When a sheet of Fe2SeTe is calculated with DFT-PBE, the largest spin moment on one atom is 1.759 μB.
When AgNi3F7 (space group Imma) is calculated with DFT-r2SCAN, the largest spin moment on one atom is 1.770 μB.
We ran DFT-PBE on MnCsCl3 (space group R-3m, No. 166) (uniaxial strain ∥ [1-100]: -1.5%) (remark: not the ground state) and found that its largest spin moment on one atom is 4.822 μB.
We ran WC on SnFeCu2S4 (space group Fmm2, No. 42) and found that its largest spin moment on one atom is 3.190 μB.
When La2FeAlO6 (space group Fm-3m) is calculated with LAK, the largest spin moment on one atom is 4.139 μB.
When unstrained NiTiO3 (R-3) is measured, the ordered moment is 2.3 μB (for Ni, neutron diffraction). We ran PBE+U on ilmenite NiTiO3 (space group R-3) (-2.4% uniaxial strain along [1-100]) and found that its largest spin moment on one atom is 1.741 μB.
Experiment gives MnBaSb2 (I4/mmm) an ordered moment of 3.95 μB (for Mn, at 4 K, by neutron diffraction, on a single crystal). When MnBaSb2 (space group I4/mmm, No. 139) (under 1.5 GPa) is calculated with DFT-PBE, the largest spin moment on one atom is 3.720 μB.
When Al6AgEu2Si4 (space group R-3m, No. 166) is calculated with PBE+U, the largest spin moment on one atom is 6.720 μB.
When FeLa2BiO6 (space group R-3) (+0.8% uniaxial strain along [1-100]) is calculated with DFT-r2SCAN, the largest spin moment on one atom is 4.089 μB, the energy relative to the unstrained cell is 0.381 meV/atom and the uniaxial stress, positive in tension is 1.140 GPa.
Measurements on MnK2F4 (I4/mmm) find an ordered moment of 4.54 μB (K2NiF4 type, single crystal, for Mn, 4.2 K, neutron scattering). We ran DFT-HSE06 on K2NiF4-type MnK2F4 and found that its largest spin moment on one atom is 4.216 μB.
In the lab, unstrained MnLi2O3 (monoclinic layered honeycomb, C2/m) shows an ordered moment of 2.29 μB (single crystal, for Mn, 10 K, single-crystal neutron diffraction). When layered MnLi2O3 (space group C2/m, No. 12) ((001) biaxial strain, ε = +3%) is calculated with mBJ, the largest spin moment on one atom is 2.564 μB.
We ran DFT-PBE on Fe2BiScO6 (space group R3, No. 146) and found that its largest spin moment on one atom is 3.720 μB.
When SeVO4F (space group C2/c, No. 15) is calculated with DFT-r2SCAN, the largest spin moment on one atom is 1.840 μB.
When Cr2Ba3O6 (space group I4/mmm, No. 139) is calculated with DFT-r2SCAN, the largest spin moment on one atom is 2.830 μB.
Measurements on Mn2BaAs2 (I4/mmm) find an ordered moment of 3.88 μB (tetragonal ThCr2Si2-type, for Mn, 10 K, neutron powder diffraction). We ran DFT-PBEsol on Mn2BaAs2 (space group I4/mmm, No. 139) and found that its largest spin moment on one atom is 3.203 μB.
We ran PBEsol+U on Mn2SeTe (space group P2/m, No. 10) (uniaxial strain ∥ [001]: -3%) and found that its largest spin moment on one atom is 4.526 μB.
When BaZn3Mn4O12 (space group Im-3) is calculated with DFT-r2SCAN, the largest spin moment on one atom is 2.950 μB.
In experiments on MnBaO3 (P63/mmc), the ordered moment is 1.31 μB (for Mn, 1.7 K, neutron powder diffraction). When 2H-MnBaO3 (space group P63/mmc, No. 194) (FM state) is calculated with WC, the largest spin moment on one atom is 2.652 μB.
Experimentally, V2CuO6 (P-1) has an ordered moment of 0.72 μB (for Cu, assuming one of two possible magnetic structures, extrapolated to 0 K, by neutron diffraction, on a powder). When V2CuO6 (space group P-1, No. 2) ((010) biaxial strain, ε = +0.75%) is calculated with DFT-PBEsol, the largest spin moment on one atom is 0.559 μB and the energy relative to the unstrained cell is 0.474 meV/atom.
When CuAlCr2Se6 (space group R3) is calculated with DFT-HSE06, the largest spin moment on one atom is 3.147 μB.
When TlV4O10 (space group C2/m, No. 12) is calculated with DFT-r2SCAN, the largest spin moment on one atom is 0.440 μB.
When Fe2LuO4 (space group R-3m, No. 166) (FM state) is calculated with HSEsol, the largest spin moment on one atom is 3.721 μB.
Measurements on unstrained TiFeO3 (ilmenite, R-3) find an ordered moment of 4 μB (for Fe). When ilmenite TiFeO3 (space group R-3) (-1% uniaxial strain along [0001]) is calculated with PBE+U, the largest spin moment on one atom is 3.592 μB.
We ran DFT-PBE on V3Fe3B (space group Fd-3m) and found that its largest spin moment on one atom is 1.670 μB.